First-principles data

Within r2SCAN, Bi4ZnO9 (P2/c) (remark: without LO-TO splitting) is found to have a top optical phonon of 629 cm⁻¹.

Measurements on SnS2 (P-3m1) find a highest zone-centre phonon of 339 cm⁻¹ (single crystal, room-temperature far-infrared reflectivity). 2H-stannic sulfide was studied in HSE06+D3 (remark: without LO-TO splitting), where its top optical phonon equals 355 cm⁻¹.

Within r2SCAN, wurtzite-derived Mg2SbN3 (Cmc2_1) (remark: without LO-TO splitting) is found to have a top optical phonon of 741 cm⁻¹.

Within r2SCAN, alpha-sodium monouranate (remark: without LO-TO splitting) is found to have a top optical phonon of 760 cm⁻¹.

Within r²SCANh, Ti3GeO8 (C222) (remark: without LO-TO splitting) is found to have a top optical phonon of 845 cm⁻¹.

Experiment gives CrVO4 (Cmcm) a highest zone-centre phonon of 930 cm⁻¹ (powder, Raman spectroscopy). orthorhombic chromium(III) vanadate (Cmcm) was studied in r²SCAN+U (remark: without LO-TO splitting), where its top optical phonon equals 943 cm⁻¹.

Within r2SCAN, SrBiVO5 (P-1) (remark: without LO-TO splitting) is found to have a top optical phonon of 885 cm⁻¹.

chalcopyrite MgSnAs2 was studied in r²SCANh (remark: without LO-TO splitting), where its top optical phonon equals 292 cm⁻¹.